| crystal | symmetry | system | functional | remark | result | lab value |
|---|---|---|---|---|---|---|
| Ge3Sn | P-6m2 | - | DFT-HSE06 | doubtful: the step to a band edge, which was taken from another method's bands, may not hold here | computed VBM–CBM gap 0.00 eV | - |
| CrMo3N2 | C2/m | with the lattice vectors of WMo3N2 | DFT-PBE | doubtful | average DOS within approximately ±0.4 eV of the Fermi level 0.766 states/eV per atom | - |
| Ba3HfZr2O9 | Cmmm | - | LAK | doubtful: it includes the strain energy of another functional's geometry | E_form -3.69 eV per atom | - |
| KNbO3 | P4mm | -2.25% uniaxial strain along [110] | DFT-r2SCAN | doubtful | effective mass of electrons 0.44 m_0 | - |
| Hf2SnSiO8 | I-4m2 | - | DFT (LDA) | - | isotropic shear modulus μ (Hill approximation) 71.53 GPa; Young's modulus (Voigt–Reuss–Hill average) 194.2 GPa; stiffness matrix element C11 359.6 GPa; stiffness matrix element C12 128.2 GPa; stiffness matrix element C13 153.4 GPa | - |
| YInAlN3 | P3m1 | - | B3LYP | - | computed direct band gap 3.587 eV | - |
| HfZr2Ti2N5 | R3m | +0.8% biaxial strain in the (0001) plane | DFT-r2SCAN | - | V/N 11.1 Å^3/atom | - |
| wurtzite aluminum arsenide | P6_3mc | - | GFN1-xTB (tight binding) | - | V/N 21.7 Å^3/atom | AlAs (F-43m): volume 22.67 Å³/atom (diffraction) |